{"formula": "MgCd2P2", "sg": "#164", "xc": "DD-r2SCANH with spin-orbit coupling", "computed bandgap [eV]": 1.08}
{"formula": "Sr5Ta4O15", "sg": "#164", "xc": "HSE06", "computed bandgap [eV]": 4.57, "experimental value": "band gap 4.75 eV (hexagonal, powder)"}
{"formula": "Ag2CdSiTe3S", "sg": "#8", "xc": "r2SCAN+rVV10", "computed bandgap [eV]": 0.72}
{"formula": "AsBrF2", "sg": "#29", "xc": "r2SCAN+D4", "computed bandgap [eV]": 4.50}
{"formula": "La4LuBiV6O24", "sg": "#22", "xc": "HSE06", "computed bandgap [eV]": 4.38}
{"formula": "Cs3TaNb2O6F6", "sg": "#7", "xc": "an optimally tuned hybrid with spin-orbit coupling", "computed bandgap [eV]": 4.99}
{"formula": "BiSbAsTe3SI", "sg": "#160", "xc": "rev-vdW-DF2", "computed bandgap [eV]": 0.55}
{"formula": "LuB3O6", "sg": "Cc", "xc": "HSE06", "computed bandgap [eV]": 7.24}
{"formula": "MgAl2SiAs4", "sg": "I-4", "xc": "HSE06", "computed bandgap [eV]": 1.80}
{"formula": "LiY6Al3Se14", "sg": "P3", "xc": "r2SCAN+rVV10", "computed bandgap [eV]": 2.30}
{"formula": "La2HgO4", "sg": "P-3m1", "xc": "DD-r2SCANH with spin-orbit coupling", "computed bandgap [eV]": 4.32}
{"formula": "KUS2", "sg": "#166", "xc": "HSE06", "computed bandgap [eV]": 0.49}
{"formula": "YAgO2", "sg": "#141", "xc": "HSE06", "computed bandgap [eV]": 1.38}
{"formula": "zinc-blende MgS", "case": "start: r²SCAN", "xc": "GW (G0W0@r2SCAN)", "computed bandgap [eV]": 5.55}
{"formula": "Li5AsO5", "sg": "C2/m", "xc": "DD-r2SCANH with spin-orbit coupling", "computed bandgap [eV]": 6.48}
{"formula": "Sc4Zr3O12", "sg": "#146", "xc": "HSE06", "computed bandgap [eV]": 5.72}
{"formula": "Bi2MgSnS5", "sg": "#156", "xc": "r2SCAN", "computed bandgap [eV]": 1.16}
{"formula": "β-PrZnPO", "sg": "#166", "xc": "GW (G0W0@r2SCAN)", "remark": "4f levels left out", "computed bandgap [eV]": 2.09}
{"formula": "TiTaIrPtGe2", "sg": "R3m", "xc": "HSE06", "computed bandgap [eV]": 1.71}
{"formula": "PbSn3Se4", "sg": "#6", "xc": "r2SCAN+rVV10", "computed bandgap [eV]": 0.86}
{"formula": "Sr2PdO3", "sg": "#71", "xc": "HSE06", "computed bandgap [eV]": 2.05}
{"formula": "Ga3AsS3", "sg": "P63mc", "xc": "DD-RSH-CAM with spin-orbit coupling", "computed bandgap [eV]": 2.76}
{"formula": "Mg2TiO3", "sg": "P63/mmc", "xc": "HSE06", "computed bandgap [eV]": 1.90}
{"formula": "RaBr2", "sg": "#225", "xc": "HSE06", "computed bandgap [eV]": 5.40}
{"formula": "ordered Zr0.5Ti0.5O2", "sg": "#15", "xc": "HSE06", "computed bandgap [eV]": 4.74, "experimental value": "Zr0.5Ti0.5O2 (alloy, Pbcn): band gap 3.65 eV (diffuse reflectance at room temperature)"}
{"formula": "Co3RhSn3Ge3Te6", "sg": "#146", "xc": "HSE06", "computed bandgap [eV]": 0.86}
{"formula": "BaTe3O8", "sg": "#84", "xc": "DD-RSH-CAM with spin-orbit coupling", "computed bandgap [eV]": 4.64}
{"formula": "CsYHf2Te6", "sg": "#36", "xc": "HSE06", "computed bandgap [eV]": 0.97}
{"formula": "ordered W0.5Mo0.5OS", "sg": "#26", "xc": "HSE06", "computed bandgap [eV]": 1.58}
{"formula": "RbIn5Te8", "sg": "#119", "xc": "HSE06", "computed bandgap [eV]": 1.20}
{"formula": "CAsOF7", "sg": "#14", "xc": "HSE06", "computed bandgap [eV]": 7.40}
{"formula": "ordered K0.5Na4.5InO4", "sg": "#62", "xc": "HSE06", "computed bandgap [eV]": 3.29}